Calculated properties

formula	symmetry	system	functional	remark	result	measured
calcium titanium oxide	Amm2, No. 38	-	rigid-ion Morse (force field)	doubtful	V/N 11.4 A^3/atom	CaTiO3 (Pnma): volume 11.18 Å³/atom (diffraction)
ZnGaAlO4 (zinc gallium aluminum oxide)	Imma, No. 74	-	PBE+D3(BJ)	-	CBM effective mass 0.29 m_e	-
CuCo2Ge2 (copper cobalt germanide)	Pmma, No. 51	+0.8% biaxial strain parallel to (100)	GGA-PBE	-	a-axis lattice constant 4.984 Å; lattice parameter b 3.906 Å; lattice constant c 6.731 Å; crystal density 8.278 g/cc; average nearest-neighbor distance 2.425 Å; shortest Ge–neighbor distance in the first coordination shell 2.394 Å	-
KLaNb2O6 (potassium lanthanum niobium oxide)	P4/mmm, No. 123	-	MACE-MPA-0 (machine-learned potential)	-	lowest ω_opt(Γ) (< 0 if imaginary) -51.54 cm⁻¹	-
ordered Ge0.5Si0.5O2	Cmmm, No. 65	+3% axial strain in the [010] direction	optB88-vdW	-	strain energy 10.03 meV atom⁻¹; uniaxial normal stress (compression negative) 11.35 GPa	-
TaWC2 (tantalum tungsten carbide)	C2/m, No. 12	shear strain of +1.5% between the [001] and [010] directions	GGA-PBEsol	-	density of electronic states g(E) within roughly 0.4 eV on either side of the Fermi level 0.386 states/eV per atom; strain energy 0.691 meV atom⁻¹; τ_shear 1.721 GPa	-
Heusler Co2MnGa	Fm-3m	-	GGA-PBEsol	-	elastic stiffness constant C12 189.4 GPa; elastic stiffness constant C44 159.9 GPa; maximum spin magnetic moment on a single atom 2.659 μB; Poisson's ratio (Voigt–Reuss–Hill average) 0.309; polycrystalline P-wave velocity 6.205 km s⁻¹; isotropic aggregate VS 3.264 km s⁻¹	ordered moment 3 μB (L21, for Mn)
Hf4Ti3N7 (hafnium titanium nitride)	C2/m, No. 12	+1% axial strain in the [010] direction	PET-OMAD-S (machine-learned potential)	-	strain energy 1.171 meV atom⁻¹; uniaxial normal stress (compression negative) 3.524 GPa	-
W3AgS3 (tungsten silver sulfide)	P63/m, No. 176	-	GFN1-xTB (tight binding)	-	isotropic shear modulus μ (Hill approximation) 28.17 GPa; Young's modulus E in the Hill approximation 77.52 GPa; elastic stiffness constant C11 103.5 GPa; elastic stiffness constant C12 78.68 GPa; elastic stiffness constant C13 62.75 GPa; elastic stiffness constant C33 455.2 GPa	-
MnCoPt3Ni3 intermetallic	P-4m2, No. 115	-	GGA-PBEsol	-	total magnetic moment per atom 1.13 μB/atom	-
orthorhombic TiNiSi	-	-1% biaxial strain parallel to (001)	CHGNet 0.3.0 (machine-learned potential)	-	V/N 13.2 A^3/atom	unstrained TiNiSi (Pnma): volume 13.19 Å³/atom (diffraction)
BiAlO3 (bismuth aluminum oxide)	R-3c, No. 167	-	MACE-MPA-0 (machine-learned potential)	-	V/N 11.2 A^3/atom	-
TiVO4	Pmn21	-	r²SCAN	-	density of electronic states g(E) within roughly 0.4 eV on either side of the Fermi level 0.282 states/eV per atom; electron spin polarization in an energy window around EF 99.88 %; maximum spin magnetic moment on a single atom 0.861 μB	-
ordered Ge2.5Si0.5N4	Pm, No. 6	-	r2SCAN0	-	calculated smallest direct gap 4.820 eV	-
SnReTe4 (tin rhenium telluride)	P3m1, No. 156	-	TPSS	-	density of electronic states g(E) within roughly 0.2 eV on either side of the Fermi level 0.830 states/eV per atom	-
FeCoB	Cm	+1.6% uniaxial strain along [010]	GGA-PBEsol	-	largest B–ligand distance in the first coordination shell 2.162 Å; strain averaged over the two transverse directions -0.469 %	-
γ-gallium(II) selenide	R3m, No. 160	+3% biaxial strain parallel to (0001)	vdW-DF-cx	-	lowest ω_opt(Γ) (< 0 if imaginary) 56.82 cm⁻¹	-
Au6In4SnBi	C2/m	-	GGA-PBE	-	V/N 23.5 A^3/atom	-
rock-salt aluminium phosphide	-	-	WC	-	V/N 16.0 A^3/atom	-
Si6C4SnGe	P1, No. 1	-	r²SCAN	-	largest Sn–ligand distance in the first coordination shell 2.534 Å	-
Ba2TiSnO6	Pmm2	-1% biaxial strain in the (001) plane	GGA-PBE	-	calculated band gap Eg 1.91 eV	-
hexagonal-diamond Ge	P63/mmc	-	GGA-PBEsol	-	a-axis lattice constant 4.007 Å; lattice constant c 6.601 Å; crystal density 5.255 g/cc; average nearest-neighbor distance 2.458 Å; shortest Ge–neighbor distance in the first coordination shell 2.458 Å; largest Ge–ligand distance in the first coordination shell 2.472 Å	Ge (P63/mmc): a = 3.986, c = 6.577 Å (nanostructure, synchrotron X-ray diffraction); Ge (fcc, Fd-3m): density 5.32 g/cm³ (293 K)
GeInSbSe4	-	atomically thin sheet	DFT-LDA	doubtful	E_vac − E_VBM 5.54 eV	-
TiV3O8 (titanium vanadium oxide)	Immm, No. 71	-	GGA-PBE	-	density of electronic states g(E) within roughly 0.4 eV on either side of the Fermi level 0.489 states/eV per atom; electron spin polarization in an energy window around EF 88.97 %; maximum spin magnetic moment on a single atom 0.804 μB	-